Calculated properties

[HSE06@PBE] ordered LiTa0.5Nb0.5O3 (C2), -1% (100) biaxial strain: calculated band gap = 5.6 eV
[DFT-PBEsol] Ag3 Cu3 Sn2 (Pmm2), -0.5% (100) biaxial strain: density of states N(E) averaged over approximately E_F ± 0.2 eV = 0.264 states/eV per atom, elastic strain energy = 0.320 meV atom⁻¹, half-trace of the in-plane stress tensor (compression negative) = -0.633 GPa
[DFT-PBE] ordered MgSe0.8Te0.2 (I-4m2): electron effective mass = 0.19 m_e
[DFT-r2SCAN] rock-salt tin antimonide, +2% (001) biaxial strain: average volume per atom = 30 Å³ per atom; vs experiment: unstrained SnSb (Fm-3m): volume 28.79 Å³/atom (diffraction)
[DFT-PBEsol] ordered TiCl1.5Br1.5, 2D slab, both in-plane lattice constants changed by +1% (remark: doubtful): VBM depth below vacuum = 5.1 eV
[DFT-PBEsol] pyrochlore lutetium dititanate (Fd-3m), -3% (001) biaxial strain: ρ = 7.907 g/cm³, avg. NN distance r_NN = 1.975 angstrom, minimum first-shell distance around Lu = 2.120 angstrom, distance from lutetium to the furthest atom in its first coordination sphere = 2.371 angstrom, lattice strain Δd/d_0 of the (001) planes = 2.061 %; vs experiment: unstrained Lu2Ti2O7 (Fd-3m): density 7290 kg/m³
[PET-MAD-S 1.6 (machine-learned potential)] B1 columbium carbide, +0.8% (001) biaxial strain: elastic strain energy = 2.222 meV atom⁻¹, half-trace of the in-plane stress tensor (compression negative) = 4.048 GPa
[PBE0@PBE] Cd3SeTe2 (Cm): calculated band gap = 2.0 eV
[HSE06@PBE] GaS, sheet, +0.8% uniaxial strain along a shortest lattice vector: calculated band gap = 3.5 eV
[DFT (LDA)] C4 Nb1 Ti3 (R-3m), -1% (0001) biaxial strain: lattice strain Δd/d_0 of the (0001) planes = 0.631 %
[DFT (LDA)] W3MoO12 (P4/mmm): elastic constant C33 = 661.7 GPa, elastic constant C44 = 67.39 GPa
[PBE+rVV10L] Pt1 S6 Ti1 Zr1, 2D slab: ΔH_f = -1.0 eV atom⁻¹
[AM05] hexagonal-diamond germanium, +1.2% shear, axes [11-20] and [0001] (remark: without LO-TO splitting): highest optical phonon frequency at Γ = 300 cm⁻¹; vs experiment: unstrained Ge (4-layer polytype, P63/mmc): highest zone-centre phonon 299 cm⁻¹ (powder, Raman)
[HSE06@PBE] Br6 Ge1 Mg2, 2D slab, keeping the Mg2SnBr6 lattice: calculated minimum direct band gap = 4.261 eV
[DFT-PBEsol] ordered Na0.5Li0.5NbO3 (R3), +1% (0001) biaxial strain: hole effective mass (harmonic mean over directions) = 2.738 m_e, elastic strain energy = 1.184 meV atom⁻¹, half-trace of the in-plane stress tensor (compression negative) = 1.975 GPa
[DFT-PBEsol] ordered Ge0.5Sn0.5SSe, 2D slab (remark: doubtful: the gap is so narrow that the bands may be inverted): electron effective mass = 0.33 m_e
[DFT-PBE] Ag3 K1 O2 (P-3m1): electron effective mass = 2.25 m_e
[optB88-vdW] C2 Nb1 Si1 (P63mc): average volume per atom = 13 Å³ per atom
[LDA (VWN)] Ge2 Sb1 Sc1 Te5 (P3m1): calculated band gap = 0.4 eV
[GW (G0W0@PBEsol)] O6 Si2 Sn1 (C2): calculated band gap = 6.1 eV
[DFT-PBEsol] ordered Sn0.5Ge0.5O2 (P321): hole effective mass (harmonic mean over directions) = 1.658 m_e
[DFT-PBEsol] Ge2 Ta1 Ti1 (Pmm2): density of states N(E) averaged over approximately E_F ± 0.2 eV = 0.448 states/eV per atom, average Fermi velocity = 5.714 10⁵ m/s
[vdW-DF-cx] ordered Zr0.25Ti0.75Si (Pm): average volume per atom = 16 Å³ per atom
[DFT-PBE] ZrSiO4 (zirconium(IV) silicate) (F-43m): shear modulus (VRH average) = 19.79 GPa, VRH Young's modulus = 55.77 GPa, elastic constant C11 = 119.5 GPa, elastic constant C12 = 93.31 GPa, elastic constant C44 = 26.14 GPa; vs experiment: ZrSiO4 (zircon, I41/amd): shear modulus 109 GPa (single crystal, 298 K, isotropic average, nonmetamict), Young's modulus 165 GPa (ceramic, 298 K)